DFT results

Crystal & Symmetry & System & experimental value & Theory & Remark & Result \\
\hline
MgHgSe2 & R3m & -0.8% biaxial strain in the (0001) plane & - & MACE-MPA-0 (machine-learned potential) & - & lowest optical phonon frequency at Γ (imaginary shown as negative) 36.01 cm^-1 \\
cesium copper sulfide CsCu$_3$S$_2$ & C2/m & - & - & GGA-PBEsol & - & D$_{calc}$ 5.714 g cm⁻³; ⟨d$_{NN}$⟩ 2.446 Å; unit-cell parameter a 14.45 Å; b 3.856 Å; cell length c 8.654 Å; ∠(a, c) of the conventional cell 110.8 degrees \\
Na6CSe & P-6m2 & - & - & GGA-PBEsol & - & E$_f$ 0.15 eV/atom \\
La4N3F3 & P2/m & -3% biaxial strain in the (001) plane & - & GGA-PBE & - & longest center-to-vertex distance in the La coordination polyhedron 2.953 Å; strain perpendicular to the (001) plane 4.126 % \\
Pb$_3$CGe$_2$ & P3m1 & - & - & GGA-PBE & without LO-TO splitting & highest phonon wavenumber at q = 0 (without LO–TO splitting) 426 cm^-1 \\
vanadium lead germanide V$_6$PbGe & P$\bar{6}$m2 & - & - & DFT-LDA & - & density of states within about 0.2 eV of the Fermi energy 1.283 states/eV per atom \\
scandium manganese antimonide ScMn$_2$Sb$_2$ & P$\bar{3}$m1 & -2.4% (0001) biaxial strain & - & AM05 & - & net magnetic moment μ 0.00 Bohr magnetons per atom \\
Ge$_3$P$_4$ & Fd$\bar{3}$m & - & - & GGA-PBEsol & - & calculated bandgap energy 0.00 eV \\
platinum nickel silicide Pt$_3$NiSi$_4$ & Pm & - & - & RPBE & doubtful: it includes the strain energy of another functional's geometry & E$_f$ -0.59 eV/atom \\
β-germanium nitride & - & +2.4% equibiaxial strain in (0001), other strain components zero & - & PW91 & - & effective mass of electrons 0.21 m0 \\
Pd$_2$Ni$_2$GeSi$_3$ & Pm & -1.5% (001) biaxial strain & - & rSCAN & - & density of states within about 0.2 eV of the Fermi energy 0.284 states/eV per atom \\
fcc platinum & - & - & volume = 15.08 Å³/atom (diffraction) & PET-OMAD-S (machine-learned potential) & - & mean atomic volume 15.0 A^3/atom \\
8H-zinc sulfide & - & -1% (10$\bar{1}$0) biaxial strain & unstrained ZnS (hexagonal (C6v)): electron mass = 0.28 m_e (single crystal) & RPBE+D3 & - & effective mass of electrons 0.18 m0 \\
Al2AsSb & R3m & -1.5% biaxial strain in the (0001) plane & - & GGA-PBE & - & unit-cell parameter a 4.166 Å; cell length c 20.93 Å; D$_{calc}$ 3.969 g cm⁻³; ⟨d$_{NN}$⟩ 2.529 Å; shortest Sb–neighbor distance in the first coordination shell 2.617 Å; longest center-to-vertex distance in the Sb coordination polyhedron 2.686 Å \\
Ta$_2$O$_5$ (tantalum pentoxide) & Pmm2 & +2% equibiaxial strain in (001), other strain components zero & unstrained Ta2O5 (Amm2): band gap = 4.0 eV (powder, diffuse reflectance) & GGA-PBE & - & calculated lowest direct bandgap 2.524 eV \\
HfZrN2 & P-6m2 & +3% biaxial strain in the (11-20) plane & - & GGA-PBE & - & strain perpendicular to the (11$\bar{2}$0) plane -1.485 % \\